Computed values

Q: What does HSE06 hybrid DFT give for KPbBP2O8 (Cc)?
A: The calculated min. direct gap is 6.22 eV and the calculated band-gap energy (incl. SOC) is 5.48 eV.

Q: What does HSE06 hybrid DFT give for Cu2CdSiS4 (I-42m)?
A: The calculated min. direct gap is 2.33 eV and the calculated band-gap energy (incl. SOC) is 2.31 eV.
In the lab, Cu2CdSiS4 (Pmn21) shows a band gap of 2.52 eV (powder, UV/Vis/NIR diffuse reflectance). In the lab, Cu2CdSiS4 (orthorhombic, Pmn21) shows a band gap of 2.45 eV.

Task: estimate the HSE06 hybrid DFT result for the cesium indium sulfide CsInS2 (C2/c).
Answer: calculated min. direct gap 3.28 eV

Q: What does r2SCAN meta-GGA give for scheelite-type yttrium arsenate?
A: The calculated min. direct gap is 4.91 eV.

Q: What does r²SCAN+U+rVV10 give for double perovskite strontium copper tellurate?
A: The calculated min. direct gap is 2.24 eV and the calculated band-gap energy (incl. SOC) is 2.08 eV.

Task: estimate the HSE06 hybrid DFT result for Cs2Cu2ZrS4 (C222).
Answer: calculated min. direct gap 3.26 eV

Q: What does HSE06+D3 give for ottemannite tin sesquisulfide?
A: The calculated min. direct gap is 1.11 eV, the density ρ is 4.97 g/cm3 and the energy relative to competing phases is 2 meV per atom.
In the lab, it shows a density of 4.87 g/cm³ (ottemannite, synthetic).

Q: What does HSE06 hybrid DFT give for CaSeO4 (calcium selenate) (Pbcn)?
A: The calculated min. direct gap is 4.25 eV.

Task: estimate the HSE06 hybrid DFT result for NaBS2 (R-3c).
Answer: calculated min. direct gap 3.49 eV

Task: estimate the HSE06 hybrid DFT result for PaOI2 (R3m).
Answer: calculated min. direct gap 1.85 eV

Q: What does HSE06 hybrid DFT give for BeZnGe2As4 (I-42m)?
A: The calculated min. direct gap is 0.72 eV, the calculated band-gap energy (incl. SOC) is 0.35 eV, the density ρ is 5.11 g/cm3 and the energy relative to competing phases is 17 meV per atom.

Task: estimate the HSE06 hybrid DFT result for ordered CuIn0.5Al0.5O2 (P-3m1).
Answer: calculated min. direct gap 3.38 eV

Task: estimate the HSE06 hybrid DFT result for CsLaHgTe3 (Cmcm).
Answer: calculated min. direct gap 1.83 eV and calculated band-gap energy (incl. SOC) 1.58 eV

Q: What does HSE06 hybrid DFT give for AgZnGaS3 (Cc)?
A: The calculated min. direct gap is 2.29 eV.

Q: What does HSE06 hybrid DFT give for the strontium tantalum oxide Sr3Ta2O8 (I41/a)?
A: The calculated min. direct gap is 5.75 eV.

Task: estimate the HSE06 hybrid DFT result for BeAl2O4 (beryllium aluminate) (Pnma).
Answer: calculated min. direct gap 8.38 eV
In experiments on BeAl2O4 (Pnma), the band gap is 9.0 eV (approximate value).

Q: What does HSE06 hybrid DFT give for ordered AgIn0.5Al0.5O2 (P-3m1)?
A: The calculated min. direct gap is 3.01 eV.

Q: What does HSE06 hybrid DFT give for PbSn(BO3)2 (R-3)?
A: The calculated min. direct gap is 5.62 eV, the calculated band-gap energy (incl. SOC) is 4.81 eV, the density ρ is 6.05 g/cm3 and the energy relative to competing phases is 0 meV per atom.

Q: What does HSE06 hybrid DFT give for CaGeF6 (R-3)?
A: The calculated min. direct gap is 9.01 eV and the calculated band-gap energy (incl. SOC) is 8.95 eV.

Task: estimate the HSE06 hybrid DFT result for ordered CdGe0.5Si0.5P2 (I-4).
Answer: calculated min. direct gap 2.08 eV

Task: estimate the HSE06 hybrid DFT result for YSbTe (Pnma).
Answer: calculated min. direct gap 1.03 eV

Q: What does HSE06 hybrid DFT give for the hafnium tin oxide HfSnO4 (P2/c)?
A: The calculated min. direct gap is 5.26 eV and the calculated band-gap energy (incl. SOC) is 5.21 eV.

Task: estimate the HSE06 hybrid DFT result for Sr2PBr (R-3m).
Answer: calculated min. direct gap 2.37 eV

Task: estimate the r2SCAN meta-GGA result for Cd4OS3 (P-43m).
Answer: calculated min. direct gap 0.79 eV